crystal & symmetry & case & theory & volume per atom [Å³/atom] & measured \\
\hline
monoclinic InSe & C2/m & - & PBE+D3(BJ) & 25.9 & - \\
1T-PtSe2 & P-3m1 & -1.5% biaxial strain in the (0001) plane & PBE+D3(BJ) & 19.6 & unstrained PtSe2 (P-3m1): volume 20.18 Å³/atom (diffraction) \\
orthorhombic PdCoFe & Pmm2, orthorhombic & - & DFT-PBE & 12.9 & - \\
orthorhombic ordered Ge$_{0.375}$Si$_{0.625}$ & Cmm2, orthorhombic & -1.6% uniaxial strain along [010] & DFT-PBEsol & 20.9 & - \\
rhombohedral BiNaS$_{2}$ & R-3m, rhombohedral & +1% uniaxial strain along [11-20] & DFT-PBEsol & 23.6 & - \\
orthorhombic CuNi & Cmmm, orthorhombic & at 3 GPa & EAM (force field) & 11.3 & - \\
trigonal AlFe$_{2}$Tb & P-3m1, trigonal & - & DFT-PBE & 16.5 & - \\
tetragonal Li$_{2}$Sc & I4/mmm, tetragonal & - & DFT-PBEsol & 19.9 & - \\
Na3InF6 & P21/c & - & DFT-PBEsol & 13.6 & - \\
orthorhombic BrF$_{3}$ & Cmc2$_{1}$, orthorhombic & +0.5% biaxial strain in the (001) plane & PBE+D3(BJ) & 17.1 & unstrained BrF3 (Cmc21): volume 16.07 Å³/atom (diffraction) \\
cubic SnZrPb$_{2}$O$_{6}$ & Fm-3m, cubic & at 2.5 GPa & DFT-PBEsol & 13.6 & - \\
orthorhombic CdAg$_{3}$ & Pnnm, orthorhombic & -0.5% biaxial strain in the (100) plane & DFT-PBEsol & 17.3 & - \\
RuRh & C2 & at 16 GPa & DFT-PBEsol & 12.9 & - \\
hcp Al & - & - & PET-MAD-S 1.6 (machine-learned potential) & 16.0 & Al (Fm-3m): volume 16.60 Å³/atom (diffraction) \\
monoclinic Ni$_{3}$PtGe$_{2}$Si$_{2}$ & Pm, monoclinic & -1.5% uniaxial strain along [001] & PET-OMat-S (machine-learned potential) & 13.7 & - \\
wolframite-type NbScO$_{4}$ & P2/c, monoclinic & -2% biaxial strain in the (001) plane & DFT-r2SCAN & 11.4 & - \\
wurtzite AgBr & P6$_{3}$mc, hexagonal & - & DFT-PBEsol & 28.9 & AgBr (Fm-3m): volume 24.07 Å³/atom (diffraction) \\
tetragonal MgSn$_{5}$O$_{6}$ & P4mm, tetragonal & at 4 GPa & PBE+D3(BJ) & 15.7 & - \\
hexagonal ordered GaSe$_{0.5}$S$_{0.5}$ & P-6m2, hexagonal & +2% uniaxial strain along [1-100] & PBE+D3(BJ) & 23.4 & - \\
trigonal AlGa$_{3}$In$_{2}$Sb$_{6}$ & P3m1, trigonal & - & PET-OMAD-S+D3(BJ) (machine-learned potential) & 29.5 & - \\
rhombohedral ZnCdNI & R3m, rhombohedral & - & DFT-r2SCAN & 18.9 & - \\
tetragonal ZrFe$_{2}$SrO$_{6}$ & P4/mmm, tetragonal & at 16 GPa & DFT-PBEsol & 9.5 & - \\
cubic AgCu$_{3}$Br$_{4}$ & P-43m, cubic & -1% biaxial strain in the (001) plane & DFT-PBE & 25.4 & - \\
Hf5Zr2C7 & I4/mmm & -2% biaxial strain in the (001) plane & PET-OMAD-S (machine-learned potential) & 12.0 & - \\
hexagonal Co$_{2}$Nb & P6$_{4}$22, hexagonal & at 4.5 GPa & DFT-PBE & 12.7 & Co2Nb (Fd-3m) at ambient pressure: volume 12.95 Å³/atom (diffraction) \\
SnSi3Ge4 & Amm2 & - & PET-OMAD-S (machine-learned potential) & 22.9 & - \\
orthorhombic TiF$_{2}$Br$_{2}$ & Cmmm, orthorhombic & - & PET-MAD-S 1.6+D3(BJ) (machine-learned potential) & 24.3 & - \\
NbC & P63mc & at 10 GPa & DFT-PBE & 12.1 & NbC (Fm-3m) at ambient pressure: volume 11.16 Å³/atom (diffraction) \\
hexagonal MoHfCN & P-6, hexagonal & at 12 GPa & PW91 & 11.6 & - \\
Zr5CuPb3 & P63/mcm & - & DFT-PBEsol & 21.7 & - \\
NbMoO5 & Amm2 & - & DFT-PBE & 13.8 & - \\
orthorhombic Ni$_{2}$La$_{3}$BaO$_{8}$ & Amm2, orthorhombic & - & PBE+U & 13.9 & - \\